{"formula": "Y3Ag2Al", "sg": "P-3m1", "case": "neutral Ag vacancy, 36-atom cell, from the pure elements", "xc": "DFT-HSE06", "remark": "doubtful: it includes the strain energy of another functional's geometry", "energy of formation [eV]": 1.24}
{"formula": "LaHfNbN3", "sg": "P2_1/m", "xc": "DFT-HSE06", "electronic DOS in a window of about ±0.4 eV centered on the Fermi energy [states/eV per atom]": 0.247}
{"formula": "HfFe5B2", "sg": "Immm", "xc": "r2SCAN+rVV10", "electronic DOS in a window of about ±0.4 eV centered on the Fermi energy [states/eV per atom]": 0.381, "electron spin polarization in an energy window around EF [%]": -3.32, "largest local magnetic moment (spin contribution) [Bohr magnetons]": 2.437}
{"formula": "V5Pt4Ni", "sg": "P4/mmm", "xc": "BEEF-vdW", "electronic DOS in a window of about ±0.2 eV centered on the Fermi energy [states/eV per atom]": 0.891}
{"formula": "Hf3Ta2NbC6", "sg": "P-3m1", "case": "neutral Hf vacancy (VHf) (site 1 of 2), 36-atom supercell", "xc": "HSE12s", "electronic DOS in a window of about ±0.4 eV centered on the Fermi energy [states/eV per atom]": 0.190}
{"formula": "Ba3CaMg2", "sg": "P4/mmm", "case": "neutral Ba vacancy (8-fold site), 24-atom cell", "xc": "vdW-DF-C09", "electronic DOS in a window of about ±0.4 eV centered on the Fermi energy [states/eV per atom]": 1.096}
{"formula": "BaS3 (barium trisulfide)", "sg": "Aea2", "case": "(100) facet, film thickness 10.3 Å", "xc": "DFT-HSE06", "calculated energy band gap [eV]": 2.18, "experimental value": "BaS3 (P-421m): band gap 2.51 eV (nanostructure, diffuse reflectance)"}
{"formula": "MgNb2Ir3", "sg": "P4/mmm", "case": "(110) surface, 8.2 Å film", "xc": "DFT-HSE06", "remark": "doubtful", "electronic DOS in a window of about ±0.2 eV centered on the Fermi energy [states/eV per atom]": 0.415}